First-principles data

monoclinic FeCaBaN2 (C2/m), (010)-oriented surface, 9.9 Å film
functional: r2SCAN meta-GGA
remark: not the ground state
net magnetization: 0.60 μB/atom

tetragonal Mn2PuSi2 (I4/mmm), (100)-oriented surface, 3.8 Å film
functional: DFT (PBEsol)
remark: doubtful
net magnetization: 0.26 μB/atom

rhombohedral NiFeBaP2O8 (R3)
functional: GAM
net magnetization: 0.46 μB/atom

tetragonal Co4Ir (I4/mmm), (101)-oriented surface, 7.6 Å film
functional: r2SCAN meta-GGA
net magnetization: 1.59 μB/atom

tetragonal NbVO4 (I4_1/a), (001)-oriented surface, 5.1 Å film
functional: r2SCAN meta-GGA
net magnetization: 0.33 μB/atom

hexagonal IrCr (P-6m2), (11-20)-oriented surface, 4.0 Å film
functional: DFT-LDA
remark: doubtful: the result may owe much to the strain of another method's geometry
net magnetization: 0.88 μB/atom

orthorhombic MnTeMoO6 (P2_12_12), 2D sheet, 1 layer
functional: r2SCAN meta-GGA
remark: not the ground state
net magnetization: 0.56 μB/atom

Mn2Fe3Ni2 (C2/m), (100) surface, 4.9 Å film
functional: r2SCAN meta-GGA
remark: not the ground state
net magnetization: 2.39 μB/atom

CoNi2 (Immm), (001) surface, 14.7 Å film
functional: HISS
remark: doubtful: the cells may be in different spin or electronic states, so their differences needn't come from the stated change
net magnetization: 1.19 μB/atom

FeCoNi3 (Cmcm), (001) surface, 5.2 Å film
functional: HSE06 hybrid DFT
remark: doubtful: the cells may be in different spin or electronic states, so their differences needn't come from the stated change
net magnetization: 1.54 μB/atom

rhombohedral AuNiPd2 (R-3m), (10-10)-oriented surface, 6.4 Å film
functional: r2SCAN meta-GGA
net magnetization: 0.37 μB/atom

tetragonal NiFe2W (I-4m2)
functional: SOGGA
net magnetization: 0.71 μB/atom

TlVF2, (11-20)-cut slab, about 10 Å thick (on the ordered crystal's own axes)
functional: HSE06 hybrid DFT
net magnetization: 0.75 μB/atom

rhombohedral PdIr2Fe (R3m), (11-20)-oriented surface, 4.0 Å film
functional: HISS
net magnetization: 0.98 μB/atom

tetragonal CrLi2NaO4 (I-42m), (100)-oriented surface, 7.5 Å film
functional: r2SCAN meta-GGA
net magnetization: 0.12 μB/atom

L12 FePt3 (Pm-3m)
functional: r2SCAN meta-GGA
net magnetization: 1.19 μB/atom
experiment: Fe0.25Pt0.75 (alloy, Fm-3m): saturation moment per atom = 0.94 μB (4.2 K, magnetization)